Simulation summary

Calculations on tetragonal ordered Nb0.5Ta0.5C (space group P4/mmm) (fixed ZrTaC2 cell) with r2SCAN yield a Debye characteristic temperature from elastic data of 610.5 K.
Calculations on CdSiSeTe2 (space group R3m) (-3.6% biaxial strain in the (0001) plane) with rVV10 yield a ⟨σ_∥⟩ (tension positive) of -3.626 GPa.
Calculations on trigonal MgZnNF (space group P3m1) with PBE yield a bulk modulus K of 81 GPa.
With revPBE, we obtain for rhombohedral Li2HfMoO6 (space group R3) (+1.6% biaxial strain in (0001), no Poisson relaxation) a strain energy of 5.025 meV per atom and a ⟨σ_∥⟩ (tension positive) of 4.018 GPa.
With PBEsol, we obtain for tetragonal FePtNi6 (space group P4/mmm) (-4.5% isotropic strain within the (001) plane) (remark: doubtful) a strain energy of 50.74 meV per atom.
With PBEsol, we obtain for monoclinic ordered Sn0.5Si0.5O2 (space group P2) (+2.4% biaxial strain in (010), no Poisson relaxation) a direction-averaged hole mass m_h (harmonic mean) of 4.065 m₀, a strain energy of 5.141 meV per atom and a ⟨σ_∥⟩ (tension positive) of 2.264 GPa.
With PBE, we obtain for monoclinic Ti2GaSeS2 (space group C2) (+2.4% axial strain in the [010] direction) a V/N of 17.7 Å^3/atom.
With optB88-vdW, we obtain for a nanosheet of ZrSSe (remark: doubtful) an electron affinity χ of 5.42 eV.
With PBE+U, we obtain for monoclinic CoCr2As2O10 (space group P21/c) a cell length a of 6.546 angstrom, a unit-cell parameter b of 7.843 angstrom, a lattice parameter c of 7.267 angstrom and an interaxial angle β in the conventional cell of 90.90 degrees.
With PBE, we obtain for trigonal ordered Sc0.5Ga0.25Al0.25N (space group P3m1) (under 3 GPa) a cell length a of 3.348 angstrom, a lattice parameter c of 10.43 angstrom, a calculated density of 3.980 g/cm^3, an average nearest-neighbour interatomic distance of 1.968 angstrom and an average Sc-site bond length (4 nearest neighbors) of 2.061 angstrom.
Measurements on unstrained HfO2 (monoclinic, P21/c) find a highest zone-centre phonon of 774 cm⁻¹ (highest Raman-active mode, Raman spectroscopy). Calculations on HfO2 (space group P42/nmc) (+1.6% uniaxial strain along [100]) with LDA (remark: without LO-TO splitting) yield a highest-frequency Γ mode without LO–TO splitting of 679 cm-1.
In experiments on Cu (Fm-3m), the C44 is 75.4 GPa (fcc), the Poisson's ratio is 0.33 (polycrystal, cast), the longitudinal speed of sound is 5.01 km/s (298 K), the transverse speed of sound is 2.25 km/s (torsion wave in bar) and the Debye temperature is 342 K (fcc, 0 K, calorimetric). Calculations on cubic copper (Cu) (space group Fm-3m) with vdW-DF-cx yield an elastic stiffness constant C44 of 104.5 GPa, a VRH Poisson's ratio of 0.330, a longitudinal wave speed c_L in a polycrystal of 5.333 km/s, a transverse elastic wave velocity in the polycrystal of 2.684 km/s and a Debye characteristic temperature from elastic data of 397.1 K.
Calculations on trigonal C5Si (space group P3m1) (-0.75% isotropic strain within the (0001) plane) with non-SCC DFTB+LJ (tight binding) yield a V/N of 7.7 Å^3/atom.
When Ge (Fd-3m) is measured, the volume is 22.64 Å³/atom (298 K, diffraction). Calculations on 4H-germanium (initial space group P63/mmc) with RPBE yield a V/N of 24.5 Å^3/atom.
With PBEsol, we obtain for orthorhombic SnSi3CGe3 (space group Pmm2) a formation energy of 0.25 eV per atom.
Measurements on unstrained AuIn2 (Fm-3m) find a volume of 22.91 Å³/atom (diffraction). With MACE-MPA-0 (machine-learned potential), we obtain for AuIn2 (space group Fm-3m) (-1% biaxial strain in the (001) plane) a V/N of 24.8 Å^3/atom.